How well do first-principles methods describe C6H6N2O3 (P-1)?

Volume
- calculated, r2SCAN+rVV10: 9.33 Å³/atom
- experiment: 9.87 Å³/atom (150 K, diffraction)